DFT results

full-Heusler TaFe$_2$Al (Fm-3m); WC; calculated E$_g$ 0.26 eV
SrCu$_2$O$_3$ (Cmmm), at 1.5 GPa; DFT-r2SCAN; calculated E$_g$ 0.00 eV
Mg$_2$GeZnO$_4$ (P4/mmm); DFT-r2SCAN; calculated E$_g$ 0.00 eV
Sc$_2$SeTe$_2$, nanosheet; DFT-PBEsol; calculated E$_g$ 0.55 eV
hieratite (K$_2$SiF$_6$); HSE06@PBE; calculated E$_g$ 9.45 eV; vs experimental value: optical gap = 9.6 eV (powder, 7.3 K, exciton peak in synchrotron VUV luminescence excitation spectrum)
InGe (F-43m), at 4 GPa; DFT-PBE; calculated E$_g$ 0.00 eV
Mo$_3$SnS$_5$Se$_3$ (P3m1), -2% uniaxial strain along [11-20]; DFT (LDA); calculated E$_g$ 0.00 eV
SnGeSi (Cm), -1.6% biaxial strain in the (001) plane; DFT-PBE (remark: doubtful: the gap is so narrow that the bands may be crossed or inverted); calculated E$_g$ 0.06 eV
NiAs$_2$ (C2/c); DFT-PBE; calculated E$_g$ 0.25 eV; vs experimental value: NiAs2 (β, rammelsbergite, marcasite type, Pnnm): band gap = 0.05 eV (ceramic, thermal gap, approximate, from data at 400-500 K, resistivity vs temperature)
HfSi$_2$O$_6$ (C222); DFT-r2SCAN; calculated E$_g$ 5.52 eV
WMoS2Se2 (P3m1), -1% uniaxial strain along [11-20]; r²SCAN0; calculated E$_g$ 1.47 eV; vs experimental value: WMoS2Se2 (alloy, P63/mmc): optical gap = 1.74 eV (nanostructure, UV-Vis absorbance)
InGaScAlS$_6$ (R3); DFT-r2SCAN; calculated E$_g$ 1.89 eV
Zn2GeSiN4 (P21); DFT (LDA); calculated E$_g$ 2.89 eV
LiBiWO$_6$ (Imma); DFT-PBEsol; calculated E$_g$ 1.43 eV
Si2CGe (I-42d); DFT-PBE; calculated E$_g$ 0.45 eV
La$_2$ScAlO$_6$ (P4/mmm), at 4.5 GPa; WC; calculated E$_g$ 2.83 eV
Hf$_3$Zr$_2$N$_5$ (R-3m), +2% uniaxial strain along [1-100], other dimensions held; DFT-r2SCAN; calculated E$_g$ 0.00 eV
Na$_2$SrGeS$_4$ (I-42m), +3% uniaxial strain along [001], other dimensions held; rVV10; calculated E$_g$ 2.42 eV; vs experimental value: unstrained Na2SrGeS4 (trigonal): band gap = 3.8 eV
rocksalt CsBr; PBE0; calculated E$_g$ 6.22 eV; vs experimental value: CsBr (CsCl type, Pm-3m): band gap = 7.3 eV (mostly low-temperature values)
Ga$_2$PAs (Cmm2); DFT-PBEsol; calculated E$_g$ 1.07 eV; vs experimental value: GaP0.5As0.5 (alloy, F-43m): band gap = 2.05 eV
CaPbTe2 (P4/mmm), +2.4% biaxial strain in the (001) plane, other dimensions held; DFT (LDA); calculated E$_g$ 0.78 eV
PbSi3O8 (Cmmm); DFT (LDA); calculated E$_g$ 1.43 eV
CsTiCl$_3$ (P6$_3$/mmc), -1% biaxial strain in the (0001) plane; DFT-PBE; calculated E$_g$ 0.00 eV
shandite (Ni$_3$Pb$_2$S$_2$), +2% biaxial strain in the (0001) plane, other dimensions held; vdW-DF2; calculated E$_g$ 0.00 eV